DFT results

Q: What does DFT-LDA give for perovskite-phase CaTiO3 with Sn occupying 3 of the Ti sites in 8 formula units (SG P1, 1 SQS cell, unstressed, pc axes a ≤ b ≤ c) (remark: not checked against measurements)?
A: The lattice parameter a is 3.808 Å, the lattice constant b is 3.827 Å, the lattice parameter c is 3.833 Å, the V/Z is 55.84 Å³, the average M–X–M angle between connected octahedra is 149.8 deg and the max(abs(α − 90°), abs(β − 90°), abs(γ − 90°)) is 1.6 deg.

Q: What does HSE give for Zn-doped wurtzite BeO with Zn on 8.33% of cation sites (0 GPa, Be44Zn4O48 quasirandom supercell, single configuration) (remark: not checked against measurements)?
A: The lattice parameter a is 2.735 Å and the lattice constant c is 4.430 Å.

Task: estimate the r²SCAN result for LiCu2Si (Fm-3m).
Answer: lattice parameter a 5.6996 Å
In experiments on it, a = 5.776 Å (diffraction).

Task: estimate the GGA-PBEsol result for Sr2TiO4 in the Ruddlesden-Popper structure with 2 substitutional Ba on the Sr sublattice per 4-formula-unit cell (lowest arrangement found, stress-free, space group Pmma, the ideal Ruddlesden-Popper cell's axes a ≤ b) (remark: not checked against measurements).
Answer: lattice parameter a 3.901 Å, lattice constant b 3.901 Å, lattice parameter c 12.686 Å, V/Z 96.52 Å³ and average M–X–M angle between connected octahedra 179.1 deg

Q: What does r²SCAN give for Ga1 Li2 Pt1 (#216)?
A: The lattice parameter a is 6.0133 Å.
In experiments on it, a = 6.069 Å (diffraction).

Q: What does r²SCAN+rVV10 give for the 180° domain wall on (10-10) in wurtzite Al0.500Sc0.250Ga0.250N (the zigzag inversion boundary IDB*, one random arrangement of 216 sites)?
A: The a-axis length of the single-domain crystal is 3.232 Å and the unit-cell edge c of a single domain is 5.083 Å.

Q: What does DFT-LDA give for layered hexagonal (held flat) Al0.75Sc0.25N with Ga on 8.33% of the cation sites (clamped to the wurtzite phase's (0001) plane at -2% biaxial strain, one quasi-random Al32Sc12Ga4N48 cell) (remark: not checked against measurements)?
A: The lattice parameter a is 3.140 Å and the lattice constant c is 4.543 Å.

Task: estimate the GGA-PBEsol result for polar orthorhombic (Pca21) HfO2 with Y on 6.25% of the cation sites and compensating vacancies on 1.56% of the O sites ((001) thin film under 0% biaxial strain, one quasirandom Hf30Y2O63 supercell) (remark: not checked against measurements).
Answer: lattice parameter a 5.241 Å, b 5.033 Å and lattice constant c 5.071 Å